{"compound": "Cd2Mn2SeTe3", "space_group": "No. 156", "method": "r2SCAN", "remark": "not the ground state", "volume [Å3/atom]": 31.9}
{"compound": "MgPSe2Br", "space_group": "C2/m", "method": "PET-OMat-S (machine-learned potential)", "incompressibility [GPa]": 14}
{"compound": "ScIrGa", "space_group": "P-6m2", "method": "mBEEF", "average DOS within approximately ±0.2 eV of the Fermi level [states/eV per atom]": 0.515, "Fermi-surface average of vF [10⁵ m/s]": 5.002}
{"compound": "intermetallic Sc2CuAl3", "space_group": "No. 187", "method": "PBEsol", "computed bandgap energy [eV]": 0.00}
{"compound": "intermetallic Fe4Ga3", "space_group": "No. 139", "system": "with the lattice vectors of Fe4Al3", "method": "PBEsol", "lowest zone-center optical phonon frequency (negative if imaginary) [cm-1]": 93.71}
{"compound": "LaCuSb", "space_group": "I41md", "system": "on the lattice of LaPtSb", "method": "LDA", "average DOS within approximately ±0.2 eV of the Fermi level [states/eV per atom]": 0.721}
{"compound": "CdZn5S4Se2", "space_group": "No. 156", "system": "P = 2 GPa", "method": "PBEsol", "computed direct gap Eg,dir [eV]": 1.419}
{"compound": "Ba2Y2Ag2S2Te3Se", "space_group": "No. 8", "method": "PET-OMAD-S (machine-learned potential)", "volume [Å3/atom]": 27.3}
{"compound": "intermetallic Ba2MgIn3", "space_group": "No. 8", "method": "r2SCAN", "d_min(Ba–first shell) [Å]": 3.566, "longest Ba–neighbour distance in the first coordination sphere [Å]": 4.425}
{"compound": "NiCu2Al", "space_group": "P4/mmm", "method": "EAM (force field)", "C44 [GPa]": 38.59, "Poisson's ratio (Hill)": 0.377}
{"compound": "Ba2CdWO6 (barium cadmium tungsten oxide)", "space_group": "No. 87", "system": "P = 6 GPa", "method": "PBEsol", "remark": "without LO-TO splitting", "highest optical phonon frequency at Γ [cm-1]": 848, "experiment": "Ba2CdWO6 (Fm-3m) at ambient pressure: highest zone-centre phonon = 845 cm⁻¹ (powder, Raman)"}
{"compound": "Fe3Al2Si (iron aluminum silicide)", "space_group": "No. 123", "method": "r2SCAN", "computed bandgap energy [eV]": 0.00}
{"compound": "Al2AsBi", "space_group": "No. 21", "method": "HSE06", "computed direct gap Eg,dir [eV]": 1.176}
{"compound": "CaLaNi2As2", "space_group": "P-3m1", "method": "SevenNet-0 (machine-learned potential)", "Voigt–Reuss–Hill shear modulus [GPa]": 25.32, "Hill-averaged Young's modulus [GPa]": 68.36, "C11 [GPa]": 134.5, "C12 [GPa]": 88.85, "C13 [GPa]": 47.08, "C33 [GPa]": 87.11}
{"compound": "Na2ThBrCl5", "space_group": "No. 8", "method": "HSE06+D3(BJ)", "average electron effective mass [m₀]": 1.49}
{"compound": "BaCa2I5Br", "space_group": "Cm", "method": "PBEsol", "volume [Å3/atom]": 42.3}